1. zinc-blende BeSe (F-43m), -0.5% biaxial strain in the (001) plane: DSH+SOC calculated smallest direct gap 5.842 eV; vs experiment: unstrained BeSe (zincblende, F-43m): smallest direct gap 5.5 eV (direct gap at zone centre)
2. CoIn2NiSb2 (R3m, no. 160), +1% isotropic strain within the (10-10) plane: PET-OMat-S (machine-learned potential) energy relative to the unstrained cell 1.657 meV/atom, mean in-plane stress, positive in tension 1.311 GPa
3. TaTiW2 (Imm2, no. 44): HSE06 density of states within about 0.4 eV of the Fermi level 0.716 states/eV per atom
4. CaCl2 (P42/mnm, no. 136): PET-OMAD-S (machine-learned potential) volume 27.7 Å³ per atom; vs experiment: CaCl2 (Pnnm): volume 28.09 Å³/atom (diffraction)
5. TaAu (P4/mmm): PBEsol density of states within about 0.2 eV of the Fermi level 0.689 states/eV per atom, mean Fermi velocity 6.164 10⁵ m/s, Drude plasma energy (mean over directions) 6.885 eV, Drude plasma energy (in the basal plane) 7.594 eV, Drude plasma energy (along c) 5.181 eV, resistivity times mean free path, ρλ (mean over directions) 7.457 10⁻¹⁶ Ω m²
6. Au3Se2TaTe2 (Cmm2, no. 35): PBEsol hole mass (harmonic mean over directions) 0.299 m_e, shear modulus (Hill average) 17.71 GPa, Young's modulus (Hill average) 45.13 GPa, Poisson's ratio (Hill average) 0.274, longitudinal speed of sound in a polycrystal 2.564 km/s
7. AgCsLi2S4Sn2 (Cm, no. 8): r2SCAN formation energy -0.81 eV per atom
8. B4P3Sb (Amm2, no. 38), -0.75% strain applied along the [001] axis: PBEsol volume 13.0 Å³ per atom
9. NbNi5 (Cmmm): r2SCAN+rVV10 volume 11.4 Å³ per atom
10. C2MgSSc4 (P-6m2, no. 187): PBEsol (remark: without LO-TO splitting) highest zone-center phonon 533 cm⁻¹
11. WNb3SSe7 (P3m1): r2SCAN+D3(BJ)-ATM+SOC density of states within about 0.4 eV of the Fermi level 0.555 states/eV per atom
12. Ag4BrCl3 (I-42m, no. 121): r2SCAN lattice constant a 6.051 Å, lattice constant c 12.10 Å, density 4.631 g/cm³, mean distance to the nearest neighbour 2.606 Å, shortest distance from Ag to its first shell of neighbours 2.592 Å, longest distance from Ag to its first shell of neighbours 2.701 Å
13. GeMgO3 (C2/m, no. 12): PBEsol bulk modulus 127 GPa; vs experiment: GeMgO3 (ilmenite, R-3): bulk modulus 187 GPa (cubic-anvil XRD)
14. Ag2CaSSe3Si (P1, no. 1): HSE06 density 4.661 g/cm³, mean distance to the nearest neighbour 2.370 Å, lattice constant a 6.218 Å, lattice constant b 6.362 Å, lattice constant c 6.358 Å, mean distance from Se to its nearest neighbour 2.287 Å
15. Co2SbAsO2 (P21): HSE06 mean distance from the O site to its 4 nearest neighbours 2.071 Å
16. B2Ga (P6/mmm, no. 191): PBEsol (remark: without LO-TO splitting) highest zone-center phonon 898 cm⁻¹